| formula | space group | case | experiment | functional | remark | bulk modulus B0 [GPa] |
|---|---|---|---|---|---|---|
| Zn3SeTe2 | #44 | - | - | PBEsol | - | 55 |
| HfSnSi2O8 | #71 | - | - | MACE-MPA-0 (machine-learned potential) | - | 226 |
| KSn2AsBr2 | #187 | - | - | PBE | - | 27 |
| SrCdF4 | #166 | - | - | PBE | - | 79 |
| SrHfO3 | Pm-3m | on the lattice of SrRuO3 | - | PET-OMat-S (machine-learned potential) | - | 273 |
| L12 PtCu3 | - | - | - | PW91 | - | 161 |
| MnCdC2O6 | #148 | - | - | PBEsol | - | 106 |
| CdHgZnS3 | #44 | - | - | PET-OMAD-S (machine-learned potential) | - | 64 |
| CdZnSSe | #156 | - | - | PBE | - | 52 |
| zinc-blende SiGe | #216 | - | - | SevenNet-0 (machine-learned potential) | - | 77 |
| rhombohedral RbGeI3 | #160 | - | - | LDA | - | 17 |
| Sc3AlN | Pm-3m | on the lattice of Sc3InN | - | LDA | - | 109 |
| fcc Fe | - | - | bulk modulus = 127 GPa (fcc, zero-pressure term of linear pressure fit, synchrotron X-ray diffraction) | MACE-MPA-0 (machine-learned potential) | not the ground state | 63 |
| zinc-blende GaN | - | - | GaN (P63mc): bulk modulus = 210 GPa (isotropic average of measured elastic constants) | PBE+D3(BJ) | - | 178 |
| fcc Ni | - | - | bulk modulus = 188 GPa (fcc, 0 K) | LDA | - | 251 |
| In4Sb3Bi | #115 | - | - | PBE | - | 35 |
| Ag5AsS4 | #36 | - | - | MACE-MPA-0 (machine-learned potential) | - | 20 |
| HfPtSi | #216 | - | - | PET-OMat-S+D3(BJ) (machine-learned potential) | - | 166 |
| Bi2InGaO6 | P-6m2 | - | - | PBE | - | 134 |
| Mn2SeTe | #21 | - | - | PBEsol | - | 46 |
| rock-salt HfC | #225 | - | bulk modulus = 241 GPa (298 K) | LDA | - | 271 |
| YInN2 | #166 | - | - | PET-OMat-S (machine-learned potential) | - | 152 |
| cubic PbZrO3 | - | - | PbZrO3 (orthorhombic (I), Pbam): bulk modulus = 154 GPa (Birch-Murnaghan fit with K' fixed at 4, high-pressure X-ray diffraction) | PBEsol | - | 170 |
| Li2LaCd | #225 | fixed Li2LaIn cell | - | MACE-MPA-0 (machine-learned potential) | - | 32 |
| TaMo7 | #10 | - | - | EAM (force field) | - | 258 |
| AgCd | Pm-3m | - | - | SCAN | - | 94 |
| Ni2AgSn2 | #156 | - | - | SevenNet-l3i5 (machine-learned potential) | - | 99 |
| Cs2NaBiF6 | #225 | - | - | CHGNet 0.3.0 (machine-learned potential) | - | 24 |
| LaSc2AlN4 | P2/m | on the lattice of YSc2AlN4 | - | PBE | - | 233 |
| fcc Ru | - | - | Ru (hcp, P63/mmc): bulk modulus = 320.8 GPa | PBEsol | - | 343 |
| MnS | Fm-3m | - | bulk modulus = 72 GPa | r2SCAN | not the ground state | 75 |
| TiTaAl6 | #65 | - | - | EAM (force field) | - | 96 |